First-principles data

We ran SCAN on K2NiF4-type Sr2MoO4 (+2.25% shear strain between [001] and [100]) and found that its density of states within about 0.2 eV of the Fermi level is 0.330 states/eV per atom.
When a freestanding sheet of WReS4 is calculated with PW91, the density of states within about 0.2 eV of the Fermi level is 0.542 states/eV per atom.
We ran PBE on RuNiGe2 (space group P4/mmm) (-1.5% biaxial strain in the (001) plane) and found that its density of states within about 0.2 eV of the Fermi level is 0.477 states/eV per atom, its energy relative to the unstrained cell is 3.914 meV/atom and its mean in-plane stress, positive in tension is -3.208 GPa.
We ran r2SCAN on TaW2MoN4 (space group P-3m1) and found that its density of states within about 0.2 eV of the Fermi level is 0.412 states/eV per atom.
We ran optB88-vdW on CdSnPCl (space group P3m1, trigonal) and found that its density of states within about 0.2 eV of the Fermi level is 0.185 states/eV per atom.
We ran PBEsol on TaIrCo2 (space group P4/mmm, tetragonal) and found that its density of states within about 0.2 eV of the Fermi level is 0.802 states/eV per atom, its mean Fermi velocity is 3.114 10⁵ m/s, its shear modulus (Hill average) is 166.6 GPa, its Young's modulus (Hill average) is 421.4 GPa, its elastic constant C11 is 459.8 GPa and its elastic constant C12 is 251.9 GPa.
We ran PBE on Pt2ZnAg (space group P4/mmm, tetragonal) and found that its density of states within about 0.2 eV of the Fermi level is 0.485 states/eV per atom, its shear modulus (Hill average) is 57.97 GPa, its Young's modulus (Hill average) is 156.3 GPa, its elastic constant C11 is 215.3 GPa, its elastic constant C12 is 137.9 GPa and its elastic constant C13 is 157.4 GPa.
When Ni2IrCuAl2 (space group P-4m2, tetragonal) is calculated with PBE, the density of states within about 0.2 eV of the Fermi level is 0.741 states/eV per atom.
When GeSi2C2Sn (space group Cm, monoclinic) is calculated with SCAN, the density of states within about 0.2 eV of the Fermi level is 0.051 states/eV per atom.
When Ti2MoN3 (space group P-3m1, trigonal) is calculated with PBEsol, the density of states within about 0.2 eV of the Fermi level is 0.506 states/eV per atom.
We ran LDA on TaNb3CrN5 (space group R3m, rhombohedral) (at 4 GPa) and found that its density of states within about 0.2 eV of the Fermi level is 0.468 states/eV per atom, its spin polarisation near the Fermi level is 1.00 % and its largest spin moment on one atom is 1.792 μB.
When NiCu2Zn (space group P4/mmm, tetragonal) (+1.6% uniaxial strain along [110]) is calculated with optB88-vdW, the density of states within about 0.2 eV of the Fermi level is 0.279 states/eV per atom and the mean Fermi velocity is 6.502 10⁵ m/s.
We ran LAK on Mn3SnC (space group Pm-3m, cubic) (-2% biaxial strain in the (001) plane) and found that its density of states within about 0.2 eV of the Fermi level is 0.546 states/eV per atom, its spin polarisation near the Fermi level is -44.82 % and its largest spin moment on one atom is 3.054 μB. When unstrained Mn3SnC (cubic antiperovskite, Pm-3m) is measured, the ordered moment is 2.4 μB (powder, for Mn, neutron diffraction).
When molybdenum phosphide (space group P-6m2, hexagonal) is calculated with TPSS, the density of states within about 0.2 eV of the Fermi level is 0.383 states/eV per atom and the mean Fermi velocity is 6.296 10⁵ m/s.
When Nb2CN (space group Imm2, orthorhombic) (+1.5% biaxial strain in the (001) plane) is calculated with PBE, the density of states within about 0.2 eV of the Fermi level is 0.544 states/eV per atom, the mean Fermi velocity is 3.276 10⁵ m/s, the energy relative to the unstrained cell is 9.887 meV/atom and the mean in-plane stress, positive in tension is 9.349 GPa.
We ran PBEsol on GePbCSn (space group R3m, rhombohedral) and found that its density of states within about 0.2 eV of the Fermi level is 0.295 states/eV per atom.
When ordered Sn0.5Ge0.1Si0.4 (space group R3m, rhombohedral) (-1% biaxial strain in the (11-20) plane) is calculated with PBEsol, the density of states within about 0.2 eV of the Fermi level is 0.177 states/eV per atom, the energy relative to the unstrained cell is 1.488 meV/atom and the mean in-plane stress, positive in tension is -0.958 GPa.
We ran LDA on Pd3Ge (space group Pm-3m, cubic) (remark: doubtful) and found that its density of states within about 0.2 eV of the Fermi level is 0.261 states/eV per atom.
We ran PBEsol on Pt3NiAl4 (space group R3) (remark: doubtful) and found that its density of states within about 0.2 eV of the Fermi level is 0.195 states/eV per atom.
When BaCdVO4 (space group I4mm) is calculated with PBEsol, the density of states within about 0.2 eV of the Fermi level is 0.394 states/eV per atom, the spin polarisation near the Fermi level is 79.32 % and the largest spin moment on one atom is 0.840 μB.
We ran PBEsol on In2AuSb3 (space group Imm2, orthorhombic) (on the lattice of In2GaSb3) and found that its density of states within about 0.2 eV of the Fermi level is 0.524 states/eV per atom.
We ran r2SCAN on HfTi2TaSi4 (space group Pmmm) and found that its density of states within about 0.2 eV of the Fermi level is 0.529 states/eV per atom.
We ran PBEsol on CoAg (space group P-6m2, hexagonal) (-3.6% uniaxial strain along [11-20]) and found that its density of states within about 0.2 eV of the Fermi level is 1.138 states/eV per atom, its mean Fermi velocity is 2.943 10⁵ m/s, its spin polarisation near the Fermi level is -73.79 % and its largest spin moment on one atom is 1.750 μB.
We ran LDA on nickel germanide (space group P63/mmc, hexagonal) and found that its density of states within about 0.2 eV of the Fermi level is 0.453 states/eV per atom, its mean Fermi velocity is 7.164 10⁵ m/s and its energy relative to the Pm-3m structure is -241.5 meV/atom.